Calculated properties

According to PET-OMat-S (machine-learned potential), CaMn<sub>2</sub>As<sub>2</sub> (P2<sub>1</sub>/m) has a volume of 18 Å³ per atom.

At the DFT-PBEsol level, Mg<sub>2</sub>CdZnSe<sub>3</sub>S (Cm) shows a volume of 25 Å³ per atom.

At the r2SCAN+D3(BJ)-ATM level, BaGaAlTe<sub>4</sub> (P4/nbm) shows a volume of 35 Å³ per atom.

At the DFT-r2SCAN level, In<sub>2</sub>GaAsSb<sub>2</sub> (I-4m2) shows a volume of 31 Å³ per atom.

According to DFT-PBEsol, ScGa2AlN4 (P3m1) has a volume of 12 Å³ per atom.

At the DFT-r2SCAN level, KIn<sub>2</sub>TaSe<sub>4</sub> (I-42m) shows a volume of 31 Å³ per atom.

According to vdW-DF2, PtB<sub>2</sub>O<sub>4</sub> (C2/c) has a volume of 10 Å³ per atom.

According to r2SCAN+rVV10, CaNi2PtAl2 (Cmmm) has a volume of 16 Å³ per atom.

According to DFT-PBEsol, ZrNbMo<sub>4</sub> (P-3m1) has a volume of 16 Å³ per atom.

According to DFT-r2SCAN, LiCaSeCl (R3m) has a volume of 30 Å³ per atom.

At the r2SCAN+D4+SOC level, Na<sub>3</sub>InP<sub>2</sub> (Ibam) shows a volume of 24 Å³ per atom. As measured, Na3InP2 (P21/c) has a volume of 22.15 Å³/atom (diffraction).

According to PET-MAD-S 1.6 (machine-learned potential), RhBiSe (P2<sub>1</sub>3) has a volume of 21 Å³ per atom.

At the MACE-MPA-0 (machine-learned potential) level, LaCuS2 (Pmma) shows a volume of 25 Å³ per atom. Experimentally, LaCuS2 (P21/c) has a volume of 20.86 Å³/atom (diffraction).

According to DFT-r2SCAN, RbMgTlF4 (I4mm) (+1.2% biaxial strain in the (001) plane) has a volume of 17 Å³ per atom.

At the GFN1-xTB (tight binding) level, WMo3Se8 (P-6m2) (-1.5% uniaxial strain along [11-20]) (remark: doubtful: it relaxed to a cell whose proportions differ from the given one's by over 8%) shows a volume of 20 Å³ per atom.

According to SG4, Ga<sub>6</sub>PNSb<sub>4</sub> (C222) has a volume of 23 Å³ per atom.